DFT results

Crystal  Symmetry  Case  Method  Remark  Result  expt.
CdZnNb2S7  C2  +1.5% (001) biaxial strain  PBEsol  doubtful  conduction-band effective mass 1.18 m₀  -
TaHf2C3  P-3m1  -  LDA  -  calculated energy band gap 0.0 eV  -
LiCuF2  P4/mmm  -  PBEsol  doubtful: it relaxed to a cell whose proportions differ from the given one's by over 8%  average volume per atom 10 Å3/atom  -
In2AlP2As  P3m1  -3% (0001) biaxial strain  SevenNet-0 (machine-learned potential)  -  average volume per atom 24 Å3/atom  -
GaAlO3  Cm  +2% (100) biaxial strain  PBEsol  -  directional harmonic mean hole mass ⟨1/mh*⟩⁻¹ 3.640 m₀; total energy per atom referenced to zero strain 6.278 meV atom⁻¹; average in-plane stress (σxx + σyy)/2 (tensile > 0) 5.149 GPa  -
Ba3HfSn2O9  P4/mmm  -  SevenNet-l3i5 (machine-learned potential)  without LO-TO splitting  highest Γ-point phonon frequency 682 cm^-1  -
ordered Na0.5Li0.5BaSb  P-62m  -  PET-OMat-S (machine-learned potential)  -  E_f -0.9 eV per atom  -
ordered Na0.5Li0.5Si  C2/c  -  PBE  doubtful  conduction-band effective mass 0.60 m₀  -
ordered GeS1.5Se0.5  P3m1  -  rev-vdW-DF2  -  density 4.310 g/cm^3; average nearest-neighbor distance 2.459 Å; lattice parameter a 3.476 Å; lattice parameter c 11.80 Å; mean bond length between the Ge site and its 6 nearest neighbours 2.468 Å  -
fluorite calcium fluoride  -  +2% (001) biaxial strain  PBE  -  density 3.000 g/cm^3; average nearest-neighbor distance 2.413 Å; distance from fluorine to the closest atom in its first coordination shell 2.413 Å; maximum first-shell F–neighbour separation r_max 2.413 Å; strain perpendicular to the (001) plane -0.997 %  unstrained CaF2 (Fm-3m): density 3.18 g/cm³ (natural)
InAl5P6  P3m1  -  PBEsol  without LO-TO splitting  highest Γ-point phonon frequency 468 cm^-1  -
Au3Ag3Sn2  Pm  +1.5% shear deformation between [001] and [010]  vdW-DF-C09  doubtful  N(E) within ~0.2 eV of EF 0.301 states/eV per atom  -
ordered W0.5Mo0.5SSe  P3m1  -3% (0001) biaxial strain  PBE+D3(BJ)  -  lowest ω_opt(Γ) (< 0 if imaginary) 32.80 cm^-1; average ε∞ 13.13; long-wavelength index of refraction (isotropic average) 3.623  -
MgCd3SSe3  R3m  -  optB88-vdW  -  conduction-band effective mass 0.10 m₀  -
scandium aluminate (ScAlO3)  R3c  uniaxial strain ∥ [1-100]: +2%  PBEsol  doubtful  conduction-band effective mass 5.94 m₀  -
ordered Hf0.5Zr0.5O2  R-3m  -  LDA (VWN)  -  conduction-band effective mass 0.86 m₀  -
B2NP  P3m1  at a pressure of 2 GPa  GFN1-xTB (tight binding)  -  average volume per atom 10 Å3/atom  -
TiNb  I41/amd  -  PBEsol  -  density 6.918 g/cm^3; average nearest-neighbor distance 2.800 Å; lattice parameter a 6.455 Å; lattice parameter c 6.488 Å  -
lead titanate (PbTiO3)  R32  -  PBE  without LO-TO splitting  highest Γ-point phonon frequency 682 cm^-1  PbTiO3 (tetragonal perovskite, P4mm): highest zone-centre phonon 626.8 cm⁻¹ (ceramic, 300 K, unpolarised Raman)
ScBN2  P3m1  -  PET-MAD-S 1.6 (machine-learned potential)  -  E_f -0.9 eV per atom  -
In2TeS  P21/m  -  PBEsol  -  calculated energy band gap 0.2 eV  -
V3Ti2Ge3  P63/mcm  using the Hf3Ti2Ge3 cell parameters  PBEsol  -  net spin moment 0.3 Bohr magnetons per atom  -
c-hafnium oxide  -  -  PBEsol  -  average volume per atom 11 Å3/atom  volume 11.15 Å³/atom (diffraction)
cubic perovskite lead metastannate  -  -  PBE  doubtful: it includes the strain energy of another functional's geometry  E_f -1.3 eV per atom  -
Cu2Cd5  P63/mmc  -  PBE  -  N(E) within ~0.4 eV of EF 0.257 states/eV per atom  -
K2As2SnS6  P-3  using the Tl2As2SnS6 cell parameters  PBEsol  -  static dielectric constant ε0 12  -
Ca2Mn3O8  C2/m  -  WC  -  maximum spin magnetic moment on a single atom 2.710 Bohr magnetons  ordered moment 2.5 μB (for Mn, give or take 0.2, the larger of two Mn sites' moments, at 4 K, by neutron diffraction, on a powder)
CoFe  Cmmm  at a pressure of 2 GPa  EAM (force field)  -  average volume per atom 11 Å3/atom  CoFe (Pm-3m) at ambient pressure: volume 11.66 Å³/atom (diffraction)
NbAlMo  P3m1  -  MACE-MPA-0 (machine-learned potential)  -  lowest ω_opt(Γ) (< 0 if imaginary) 160.0 cm^-1  -
chalcopyrite zinc silicon arsenide  -  -1% (100) biaxial strain  PBEsol  -  lattice parameter c 10.81 Å; density 4.787 g/cm^3; average nearest-neighbor distance 2.377 Å; distance from silicon to the closest atom in its first coordination shell 2.359 Å; maximum first-shell Si–neighbour separation r_max 2.362 Å  unstrained ZnSiAs2 (I-42d): a = 5.61, c = 10.88 Å; unstrained ZnSiAs2 (chalcopyrite, I-42d): density 4.7 g/cm³
AlB5Sb6  Amm2  -  PBE+D3(BJ)  -  average volume per atom 23 Å3/atom  -
Ga5Sb4Bi  R3m  -  PBE  -  average volume per atom 31 Å3/atom  -